rocksalt scandium mononitride [Fm-3m] (at the lattice parameters of HfN) was studied in DFT (LDA) (remark: without LO-TO splitting), where its highest-frequency Γ mode without LO–TO splitting equals 293 cm-1. Experimentally, ScN (Fm-3m) has a highest zone-centre phonon of 340.7 cm⁻¹ (film, spectroscopic ellipsometry).
Cd3Zn3SSe5 [P3m1] was studied in Stillinger-Weber (force field) (remark: without LO-TO splitting), where its highest-frequency Γ mode without LO–TO splitting equals 420 cm-1.
Within DFT-PBEsol, VSi [Cmmm] (on the lattice of TiSi) (remark: without LO-TO splitting) is found to have a highest-frequency Γ mode without LO–TO splitting of 336 cm-1.
ordered Mg0.5Zn0.5Te [R3m] was studied in DFT-PBEsol (remark: without LO-TO splitting), where its highest-frequency Γ mode without LO–TO splitting equals 265 cm-1.
Within PET-MAD-S 1.6 (machine-learned potential), NbTa2TiC4 [P2/m] (remark: without LO-TO splitting) is found to have a highest-frequency Γ mode without LO–TO splitting of 678 cm-1.
Within SevenNet-0 (machine-learned potential), Al3ScZn2O8 [R-3m] (remark: without LO-TO splitting) is found to have a highest-frequency Γ mode without LO–TO splitting of 691 cm-1.
bromargyrite (silver(I) bromide) (-0.5% (111) biaxial strain) was studied in AM05 (remark: without LO-TO splitting), where its highest-frequency Γ mode without LO–TO splitting equals 87 cm-1. Measurements on unstrained AgBr (Fm-3m) find a highest zone-centre phonon of 85 cm⁻¹ (25 K, far-infrared reflection).
Within BLYP, Ba3MgNb2O9 (barium magnesium niobate) [P-3m1] (remark: without LO-TO splitting) is found to have a highest-frequency Γ mode without LO–TO splitting of 737 cm-1. As measured, it has a highest zone-centre phonon of 789 cm⁻¹ (Raman spectroscopy).
KAuS [Cmcm] (-2.4% uniaxial strain along [001]) was studied in DFT-PBEsol (remark: without LO-TO splitting), where its highest-frequency Γ mode without LO–TO splitting equals 332 cm-1.
HfSSe [P2/m] was studied in PET-OMat-S+D3(BJ) (machine-learned potential) (remark: without LO-TO splitting), where its highest-frequency Γ mode without LO–TO splitting equals 314 cm-1.
Ni2Ba2OS2F2 [I4/mmm] was studied in PET-OMat-S (machine-learned potential) (remark: without LO-TO splitting), where its highest-frequency Γ mode without LO–TO splitting equals 414 cm-1.
Within SevenNet-l3i5 (machine-learned potential), Cu3Au-type Pt3Mn (remark: without LO-TO splitting) is found to have a highest-frequency Γ mode without LO–TO splitting of 197 cm-1.
AlBaGeH [P3m1] ([0001] axis strained uniaxially by -0.75%) was studied in DFT-PBEsol (remark: without LO-TO splitting), where its highest-frequency Γ mode without LO–TO splitting equals 1245 cm-1. In the lab, unstrained AlBaGeH (P3m1) shows a highest zone-centre phonon of 1250 cm⁻¹ (powder, infrared and inelastic neutron scattering).
L12 AuPd3 (-2% (110) biaxial strain) was studied in EAM (force field) (remark: without LO-TO splitting), where its highest-frequency Γ mode without LO–TO splitting equals 204 cm-1.
Within GFN1-xTB (tight binding), ordered AlSb0.25P0.75 [P-43m] (remark: without LO-TO splitting) is found to have a highest-frequency Γ mode without LO–TO splitting of 384 cm-1.
Ga2AlYN4 [Cm] was studied in PET-OMAD-S (machine-learned potential) (remark: without LO-TO splitting), where its highest-frequency Γ mode without LO–TO splitting equals 678 cm-1.